- La2MgAu4Sn (P-3m1): r2SCAN unscreened Drude plasma frequency ħω_p 3.87 eV, minimum principal-axis bare plasma energy ħω_p,min 3.23 eV, lowest bulk plasmon energy 11.94 eV, plasmonic quality factor −ε1/ε2 at 633 nm 0.22, solar absorptance at zero transmittance 41 %, daylight transmittance of a 10 nm film 33 %
- NiRh2Pt (I-4m2): r2SCAN imaginary part of the dielectric constant due to interband transitions at 3 eV 14, imaginary part of the dielectric constant due to interband transitions at 5 eV 4.8
- Li6ZnI8 (Fm-3m): r2SCAN+rVV10 heat of formation -1.20 eV/atom
- ZnMnRuO6 (P42nm): HSE06 computed Eg^dir 1.23 eV
- YCoSi (I4/mmm): r2SCAN computed electronic band gap 0.00 eV
- C5H5N9O6 (P-1): r2SCAN+rVV10 shifted to the HSE06 gap refractive index at 589 nm for light polarized at 50° to b 1.64, index of refraction at 589 nm along a principal axis tilted 32° from a 1.96, refractive index n for 589 nm light polarised at 32° to the c axis 2.13
- SrCaCuSb2 (Cmc21): r2SCAN+rVV10 elastic stiffness constant C44 11.6 GPa, elastic stiffness constant C55 27.2 GPa, elastic stiffness constant C66 40.4 GPa
- VNiB2 (Pnma): r2SCAN 3d orbital population per V atom (occupied states) 3.9, V 3d-band center vs. EF (occupied states) -2.65 eV, 3d orbital population per Ni atom (occupied states) 8.7, Ni 3d-band center vs. EF (occupied states) -2.88 eV, 2p orbital population per B atom (occupied states) 2.7, B 2p-band center vs. EF (occupied states) -5.15 eV
- Pd2Zn2In (P4/mbm): r2SCAN 4d orbital population per Pd atom (occupied states) 9.5, Pd 4d-band center vs. EF (occupied states) -3.28 eV, 3d orbital population per Zn atom (occupied states) 10, Zn 3d-band center vs. EF (occupied states) -7.64 eV, 5s orbital population per In atom (occupied states) 1.2, In 5s-band center vs. EF (occupied states) -6.39 eV
- CdSe2O5 (C2/c): r2SCAN 4d orbital population per Cd atom (occupied states) 9.9, occupied Cd 4d band center relative to the valence band maximum -6.12 eV, 4p orbital population per Se atom (occupied states) 2.1, occupied Se 4p band center relative to the valence band maximum -4.76 eV, 2p orbital population per O atom (occupied states) 4.9, occupied O 2p band center relative to the valence band maximum -2.70 eV
- TaMoIr2 (P4/mmm): r2SCAN (remark: metallic, and in good metals electrons carry most of the heat) bulk modulus divided by modulus of rigidity 2.09, longitudinal sound velocity 5.34 km s⁻¹, transverse sound velocity 2.89 km s⁻¹, mean sound velocity vm 3.22 km s⁻¹, characteristic Debye temperature Θ 386 K, minimum lattice contribution to the thermal conductivity 1.0 W/(m K)
- Mg2Rh5PtB2 (P4/mbm): r2SCAN computed electronic band gap 0.00 eV
- Tl2ZrI5Cl (I4mm): r2SCAN+SOC r2SCAN band gap with spin-orbit coupling 1.39 eV
- MnAuInTe3 (Pnma): r2SCAN+rVV10 net magnetization 0.69 μB/atom
- Gd3Mg3TlIn2 (P-62m): r2SCAN volume per atom 25.9 Å³/atom
- CuSO3 (C2/m): r2SCAN+rVV10 average atomic basin volume of copper from Bader analysis 11.7 Å^3, average atomic basin volume of sulfur from Bader analysis 12.1 Å^3, average atomic basin volume of oxygen from Bader analysis 14.0 Å^3
- Y2AgAl8 (P4/mmm): r2SCAN ratio of absorption cross-section to particle volume for a small sphere suspended in water at wavelengths of 400 to 700 nm 9.2 μm²/μm³, ratio of absorption cross-section to particle volume for a small sphere suspended in water at wavelengths of 700 to 1350 nm 5.4 μm²/μm³
- YInGe2 (P4/mmm): r2SCAN 4d orbital population per Y atom (occupied states) 2.3, Y 4d-band center vs. EF (occupied states) -3.10 eV, 5s orbital population per In atom (occupied states) 1.1, In 5s-band center vs. EF (occupied states) -5.68 eV, 5p orbital population per In atom (occupied states) 1.8, In 5p-band center vs. EF (occupied states) -4.21 eV
- Cs3TaS4 (Pnma): r2SCAN+rVV10 volume per atom 35.3 Å³/atom [measured: volume = 35.46 Å³/atom (153 K, diffraction)]
- ordered Hf0.5Ti0.5Zn (P4/mmm): r2SCAN color coordinate L* 76, CIE 1976 a* coordinate 2, CIELAB yellow-blue coordinate b* 1, metric chroma C*ab 2
- Hg4AsI5 (Cmce): r2SCAN+rVV10 computed electronic band gap 1.35 eV
- C4H7ONICl (P-1): r2SCAN+rVV10 2p orbital population per C atom (occupied states) 2.7, occupied C 2p band center relative to the valence band maximum -5.29 eV, 1s orbital population per H atom (occupied states) 0.7, occupied H 1s band center relative to the valence band maximum -5.21 eV, 2p orbital population per O atom (occupied states) 4.6, occupied O 2p band center relative to the valence band maximum -3.86 eV
- BaMgPt2In (I-4m2): r2SCAN (remark: metallic, and in good metals electrons carry most of the heat) electronic thermal conductivity LσT at room temperature (Wiedemann–Franz) 43 W/(m K), bulk modulus divided by modulus of rigidity 3.21, longitudinal sound velocity 3.43 km s⁻¹, transverse sound velocity 1.61 km s⁻¹, mean sound velocity vm 1.81 km s⁻¹, characteristic Debye temperature Θ 188 K, minimum lattice contribution to the thermal conductivity 0.45 W/(m K)
- Cs2Dy2HfS6 (C2/m): r2SCAN+rVV10 shifted to the HSE06 gap static refractive index n(0) 2.21, high-frequency dielectric constant ε∞ 4.88, n at 589 nm 2.33, Δn (long-wavelength limit) 0.121, Δn(589 nm) 0.162, Abbe coefficient 13